Calculated properties

According to OFR2, zinc-blende CdS (space group F-43m) has an energy of formation of -0.7 eV/atom. In the lab, it shows a formation enthalpy of -147.6 kJ/mol (powder, 298 K, oxide melt drop solution calorimetry).
According to PBEsol, La6Ge2Se3S (space group C2) has an energy of formation of -1.7 eV/atom.
According to PBEsol, tetragonal Ag₅AuCu₂ (space group I4/mmm, No. 139) has an energy of formation of 0.0 eV/atom.
According to r2SCAN, rhombohedral CuGeAsS (space group R3m, No. 160) has an energy of formation of -0.3 eV/atom.